## CoCuLaP2 (I-4m2)
r2SCAN results
remark: doubtful: it relaxed to a cell whose proportions differ from the given one's by over 8%
volume: 16.4 Å³/atom

## ordered HfSe1.25S0.75 (Pm), Pm chemical order, 50% hetero-pairs
rVV10 results
volume: 25.0 Å³/atom

## MoHf11 (Immm)
SOGGA11 results
volume: 22.8 Å³/atom

## 3R-tungsten disulphide (R3m)
r2SCAN+rVV10 results
volume: 18.1 Å³/atom
observed: volume 17.74 Å³/atom (diffraction)

## TlScK2F6 (R3)
PET-MAD-S 1.6+D3(BJ) (machine-learned potential) results
volume: 17.8 Å³/atom

## SbSeBr (antimony selenobromide) (P3m1)
MACE-MPA-0+D3(BJ) (machine-learned potential) results
volume: 30.5 Å³/atom

## Pd2AgY3Si2Ge (Amm2), uniaxial strain ∥ [100]: +3%
PBEsol results
volume: 18.9 Å³/atom

## Mn2Zr2CSi2 (I4/mmm)
SevenNet-l3i5 (machine-learned potential) results
volume: 14.3 Å³/atom

## Al3NiRu (P3m1)
PET-OMat-S (machine-learned potential) results
volume: 14.8 Å³/atom

## LaBi (P4/mmm), at 1.5 GPa
TM results
volume: 30.5 Å³/atom

## Zr4HgC2Bi (P-6m2)
LAK results
volume: 19.2 Å³/atom

## Cr2O (Pbcn)
PBEsol results
volume: 9.4 Å³/atom